GeC (P6₃/mmc) | HSE06 | computed bandgap: 1.03 eV
InGa₆As₃Sb₄ (R3m), (0001) plane strained biaxially by -3%, remaining dimensions unchanged | r2SCAN | average nearest-neighbour interatomic distance: 2.519 Å | minimum distance from Ga to its nearest neighbors: 2.427 Å | largest Ga–ligand distance in the first coordination shell: 2.629 Å
L1₂-ordered Pt₃Ag, uniaxially strained by -1% along [110] | r2SCAN | density ρ: 18.41 g/cm³ | average nearest-neighbour interatomic distance: 2.781 Å | minimum distance from Ag to its nearest neighbors: 2.781 Å | largest Ag–ligand distance in the first coordination shell: 2.812 Å | average Poisson strain: 0.367 %
Mn₃NP (Cmcm) | MACE-MPA-0 (machine-learned potential) | lowest q = 0 optical phonon frequency ν_opt (minus sign if imaginary): 51.26 cm^-1
EuMg5 (Cmmm) | PBEsol (remark: not the ground state) | average volume per atom: 25.0 Å³ per atom [experiment: EuMg5 (P63/mmc): volume 28.07 Å³/atom (diffraction)]
Ti₃Ru intermetallic (Fm-3m) | AM05 | net magnetic moment μ: 0.00 Bohr magnetons per atom
H2CdF4 (C2/m), at 2.5 GPa | r2SCAN | computed bandgap: 5.37 eV
Fe₂CrCSn (P4/mmm), (001) plane strained biaxially by +1% | PBEsol+DMFT | largest long-lived d-shell local moment in the paramagnetic state: 1.028 μB | maximum instantaneous local moment of a d shell: 2.123 μB | m*/m_band: 2.536
Ti₂NiF₉ (titanium nickel fluoride) (P-3m1) | CHGNet 0.3.0 (machine-learned potential) | elastic constant C44: 58.71 GPa | νH: 0.339 | longitudinal sound speed in the polycrystalline material: 6.739 km/s | speed of sound (shear waves, polycrystal): 3.327 km/s | elastic-constant Debye temperature TD: 449.4 K
Ti2GaN (P63/mmc), +1.5% uniaxial strain along [0001] | PBEsol | density of states N(E) averaged over approximately EF ± 0.2 eV: 0.407 states/eV per atom | energy difference ΔE with respect to the unstrained lattice: 2.106 meV atom⁻¹ | uniaxial stress σ (positive in tension): 3.621 GPa
Sc6LuGaO (F-43m) | rMS-RPBEl | density of states N(E) averaged over approximately EF ± 0.2 eV: 0.731 states/eV per atom
Nb₃Cr intermetallic (P4/mmm) | PBEsol | enthalpy of formation: 0.06 eV/atom
In₃GaSb₄ (indium gallium antimonide) (I-42m) | TM (remark: doubtful: it includes the strain energy of another functional's geometry) | energy relative to the ordered P-4m2 structure: -5.062 meV atom⁻¹
Hf4ZrTi3O4 (Cm), +0.8% biaxial strain in the (010) plane | PBEsol | density of states N(E) averaged over approximately EF ± 0.4 eV: 0.385 states/eV per atom | energy difference ΔE with respect to the unstrained lattice: 1.966 meV atom⁻¹ | avg. in-plane stress (+ = tension): 2.949 GPa
TiNbMo₆ intermetallic (P4/mmm) | PBEsol | elastic constant C33: 431.0 GPa | elastic constant C44: 80.87 GPa | νH: 0.322 | longitudinal sound speed in the polycrystalline material: 6.299 km/s | speed of sound (shear waves, polycrystal): 3.226 km/s | elastic-constant Debye temperature TD: 431.4 K
Cs₂HgF₆ (cesium mercury fluoride) (Fm-3m) | PET-MAD-S 1.6 (machine-learned potential) | bulk modulus B: 16 GPa
FeBi2F8 (C2/m), +1.5% biaxial strain in the (001) plane | r2SCAN+rVV10 | average volume per atom: 14.5 Å³ per atom
HfZr₃Ni₂Ge₂Si₂ (Cm) | HSE06 | density of states N(E) averaged over approximately EF ± 0.2 eV: 0.408 states/eV per atom
AgBC4N4 (P-43m), -0.8% uniaxial strain along [001] | MACE-MPA-0 (machine-learned potential) | average volume per atom: 18.5 Å³ per atom
WAs₂ (tungsten arsenide) (C2/m), (100) plane strained biaxially by +2.4% | PBEsol | density of states N(E) averaged over approximately EF ± 0.2 eV: 0.367 states/eV per atom | energy difference ΔE with respect to the unstrained lattice: 16.03 meV atom⁻¹ | avg. in-plane stress (+ = tension): 6.357 GPa
Ag₂GeS₂Te (Cmc2₁), keeping the Ag₂SnS₂Te lattice | HSE06 | computed bandgap: 1.34 eV
hexagonal Gd₂O₂S, (11-20) plane strained biaxially by +1.5% | CHGNet 0.3.0 (machine-learned potential) | average volume per atom: 17.6 Å³ per atom [experiment: unstrained Gd2O2S (P-3m1): volume 17.15 Å³/atom (293 K, diffraction)]
Mg₂HgO₃ (magnesium mercury oxide) (C2/m) | PBEsol | average volume per atom: 11.2 Å³ per atom
NiVF₆ (nickel vanadium fluoride) (R-3) | PBEsol (remark: not the ground state) | density of states N(E) averaged over approximately EF ± 0.2 eV: 0.951 states/eV per atom | near-EF spin polarization: 75.80 % | maximum local spin moment: 1.644 μB